At the r²SCAN level, the (11-20) surface of Ga2InPAs2 [P3m1] (t_film = 6.1 Å) shows an ionization potential (IP) of 5.36 eV.

According to GGA-PBE, the hafnium titanium nitride HfTi2N3 [P2/m] has an electronic DOS in a window of about ±0.4 eV centered on the Fermi energy of 0.398 states/eV per atom.

At the GGA-PBEsol level, the (001) surface of Ti3CN2 [Immm] (13.5 Å film) shows an electronic DOS in a window of about ±0.2 eV centered on the Fermi energy of 0.381 states/eV per atom.

At the HSE06@PBE level, the (010) surface of GeSiO4 [Cmmm] (t_film = 6.1 Å) shows a CBM depth below vacuum of 4.96 eV.

Measurements on CoBaO3 (P-6m2) find a volume of 13.11 Å³/atom (diffraction). According to r²SCAN, 2H-CoBaO3 [P63/mmc] has an atomic volume of 13.0 Å³ per atom.

At the LAK level, a neutral P vacancy in In3NPAs [P3m1] (24-atom cell) shows an electronic DOS in a window of about ±0.4 eV centered on the Fermi energy of 0.170 states/eV per atom.

According to optB86b-vdW, MnNa3CPO7 [P21/m] (remark: doubtful: it includes the strain energy of another functional's geometry) has a ΔH_f of -2.06 eV per atom.

According to GGA-PBEsol, the (11-20) surface of CaAgGaSb2 [P3m1] (4.5 Å film) has a CBM depth below vacuum of 3.56 eV.

At the LDA level, Al3In2P2As3 [R3m] shows a ΔH_f of -0.36 eV per atom.

According to MACE-MPA-0 (machine-learned potential), a neutral Ta-site vacancy (site 1 of 2) in tantalum tungsten nitride TaWN2 [Pmm2] (supercell size: 24 atoms, reference: pure elements) has an E_f of 1.48 eV.

At the LDA level, Ga substituting for Sn in hexagonal Mn3Sn [P63/mmc] (1 in 6) shows an electronic DOS in a window of about ±0.4 eV centered on the Fermi energy of 0.977 states/eV per atom, a spin polarisation of the electronic states near the Fermi level of -41.89 %, a total magnetic moment per cell of 61.47 μ_B and a maximum local spin moment of 3.575 μ_B.

Experiment gives TaSi2 (P6422) a formation enthalpy of -119.2 kJ/mol (298 K). At the r²SCAN level, hexagonal TaSi2 (remark: doubtful: it includes the strain energy of another functional's geometry) shows a ΔH_f of -0.45 eV per atom.

When NiSi (Pnma) is measured, the work function is 4.82 eV. According to LDA, the (001) surface of epsilon-FeSi-type NiSi (t_film = 13.4 Å) has an E_vac − E_F of 4.91 eV.

At the rev-vdW-DF2 level, a two-dimensional crystal of Sn2HfSSe5 [Cm] (2-layer slab) shows an ionization potential (IP) of 6.06 eV.

According to LDA, the (001) surface of magnesium hafnium oxide MgHf2O5 [Cmcm] (t_film = 15.5 Å) has a computed E_g^dir of 3.853 eV.

According to vdW-DF2, a two-dimensional crystal of MoW2S3Se3 [Cm] (1-layer slab) (remark: doubtful) has an ionization potential (IP) of 5.81 eV.

At the GGA-PBEsol level, the aluminum niobium oxide AlNbO4 [Pnc2] shows a K_0 of 200 GPa.

At the LDA level, the (001) surface of FeCo2 intermetallic [I4/mmm] (t_film = 10.6 Å) (remark: doubtful: it includes the strain energy of another functional's geometry) shows a surface energy σ of 3.34 J m⁻².

According to GGA-PBE, the (001) surface of cadmium antimonide CdSb [Pbca] (t_film = 8.7 Å) has an ionization potential (IP) of 4.46 eV.

According to r2SCAN+rVV10, Ta3MoS8 [Cm] has an electronic DOS in a window of about ±0.4 eV centered on the Fermi energy of 0.464 states/eV per atom.

At the GGA-PBE level, Mn substituting for Fe in full-Heusler AlFeCo2 (substituted fraction x = 1/8) shows an a-axis lattice constant of 5.698 angstrom, a mean dopant–neighbour distance over the 8 closest atoms of 2.488 angstrom and a volume change per atom of -0.003 %.

At the GGA-PBEsol level, the (100) surface of PbFCl-type ZrOS (t_film = 10.7 Å) shows a CBM depth below vacuum of 4.45 eV.

At the revPBE level, a neutral vanadium-site vacancy in VMoS2Se2 [P-6m2] (supercell size: 24 atoms, reference: pure elements) (remark: doubtful: it includes the strain energy of another functional's geometry) shows an E_f of 3.39 eV.

At the LDA level, the (11-20) surface of AgCu2Sn [P-6m2] (4.1 Å film) shows an electronic DOS in a window of about ±0.2 eV centered on the Fermi energy of 0.354 states/eV per atom.